{"compound": "rhombohedral KLaMg₇As₆", "space_group": "R3", "method": "r2SCAN", "volume [Å³ per atom]": 23.9}
{"compound": "triclinic LiCd₁₃Ti₆Cl₃₈", "space_group": "P1", "method": "r2SCAN+U+rVV10", "volume [Å³ per atom]": 24.1}
{"compound": "monoclinic KLa₂CuTe₆", "space_group": "C2/c", "method": "r2SCAN+rVV10", "volume [Å³ per atom]": 33.7}
{"compound": "trigonal LiV₂F₆", "space_group": "P3̄1c", "method": "r2SCAN+U", "volume [Å³ per atom]": 11.0}
{"compound": "triclinic LuMgV₂O₆", "space_group": "P1", "method": "HSE06", "volume [Å³ per atom]": 10.6}
{"compound": "rhombohedral MgMnNi₃Cu", "space_group": "R3m", "method": "r2SCAN", "volume [Å³ per atom]": 12.7}
{"compound": "rhombohedral ZnMnF₆", "space_group": "R3̄", "method": "r2SCAN+U", "volume [Å³ per atom]": 11.7}
{"compound": "V3B4", "space_group": "Immm", "method": "r2SCAN", "volume [Å³ per atom]": 8.4, "measured": "volume = 8.52 Å³/atom (diffraction)"}